Simulation summary

KAuSe₂ (P4/mbm, No. 127), -1% (100) biaxial strain by DFT-HSE06 → average volume per atom 28 A^3/atom; vs measured: unstrained KAuSe2 (P4/mbm): volume 27.16 Å³/atom (diffraction)
Ga2Al2P3As (P3m1) by DFT (LDA) → average volume per atom 20 A^3/atom
Pd₃Ag (R-3m, No. 166) by EAM (force field) → average volume per atom 15 A^3/atom
CaLa2Zn (P4mm) by DFT-r2SCAN → average volume per atom 32 A^3/atom